Simulation summary

| Crystal | Symmetry | Functional | Remark | ΔHf [eV per atom] | observed |
|---|---|---|---|---|---|
| Bi7O5F11 | C2, monoclinic | optB88-vdW | - | -2.22 | - |
| iron disilicide (FeSi2) | Cmce, orthorhombic | DFT-LDA | - | -0.56 | formation enthalpy = -81.2 kJ/mol (298 K) |
| iodine monochloride (ICl) | P21/c, monoclinic | r²SCAN+D3 | - | -0.24 | formation enthalpy = -8.44 kcal/mol (α, 298 K) |
| CuSCN | Pbca | BLYP | - | 0.13 | - |
| Tl3CuNb2Se12 | P21/c, monoclinic | HSE | it relaxed far from the starting structure | -0.54 | - |
| chalcopyrite AgFeSe2 | I-42d, tetragonal | HSE | - | -0.41 | - |
| monoclinic nickel diphosphide | C2/c, monoclinic | r²SCAN | - | -0.41 | formation enthalpy = -40 kcal/mol (298 K) |
| rhombohedral potassium iodate | - | r²SCAN+rVV10 | - | -1.04 | KIO3 (P1): formation enthalpy = -501.4 kJ/mol (298 K) |
| PrPt | Pnma, orthorhombic | revTPSS | - | -0.99 | PrPt (Cmcm): formation enthalpy = -206.9 kJ/mol, or -1.072 eV/atom (298 K, high temperature calorimetry) |
| inverse spinel NiFe2O4 | Imma | PBE+U | - | -1.56 | NiFe2O4 (cubic, Fd-3m): formation enthalpy = -1077 kJ/mol, or -1.595 eV/atom |
| CdI2-type cobalt(II) bromide | - | RPBE | - | -0.33 | formation enthalpy = -55.5 kcal/mol (298 K) |
| hP12-WB2 | P63/mmc | HSE | - | -0.34 | - |
| K3Cu3Th2S7 | Cmcm, orthorhombic | GGA-PBEsol | - | -1.35 | - |
| Bi4GeTe7 | P-3m1, trigonal | optB88-vdW | - | -0.20 | formation enthalpy = -191 kJ/mol (quantitative DTA) |
| aluminum hydride (AlH3) | R-3c, rhombohedral | optB86b-vdW | - | -0.06 | formation enthalpy = -2.73 kcal/mol, or -0.0296 eV/atom (hexagonal, 298.15 K, decomposition calorimetry) |
| tetragonal CsAuCl3 perovskite | - | rVV10 | - | -1.25 | - |